MgAl₂GeSb₄ (space group I4̄2m) | r2SCAN+rVV10 | volume per atom: 30.1 Å³/atom
HfV₂O₇ (space group C2) | r²SCAN | volume per atom: 14.8 Å³/atom [measured: HfV2O7 (Pa-3): volume = 16.77 Å³/atom (diffraction)]
Co3Ir5 (space group Amm2) | r²SCAN | volume per atom: 13.2 Å³/atom
Sr₅N₃ (space group C2/m) | r2SCAN+rVV10 | volume per atom: 25.8 Å³/atom
CuSi (space group Immm) | r²SCAN | volume per atom: 13.8 Å³/atom
Sr4ZrIr2O9 (space group P321) | r²SCAN | volume per atom: 14.0 Å³/atom
WO₂ (space group R3m) | r2SCAN+D4 | volume per atom: 11.5 Å³/atom [measured: WO2 (P21/c): volume = 11.09 Å³/atom (diffraction)]
GeS2 (space group P-4c2) | r2SCAN+D4 | volume per atom: 24.5 Å³/atom [measured: GeS2 (I-42d): volume = 22.88 Å³/atom (diffraction)]
CsTh₂As₂P (space group P3̄m1) | r2SCAN+rVV10 | volume per atom: 31.9 Å³/atom
Ho₂Pt (space group Pnma) | PBEsol | volume per atom: 23.5 Å³/atom
Mg₅In₂ (space group Ibam) | r2SCAN+rVV10 | volume per atom: 22.7 Å³/atom
ordered Zr₀.₅Ti₀.₅O₂ (space group P2/c) | r²SCAN | volume per atom: 12.9 Å³/atom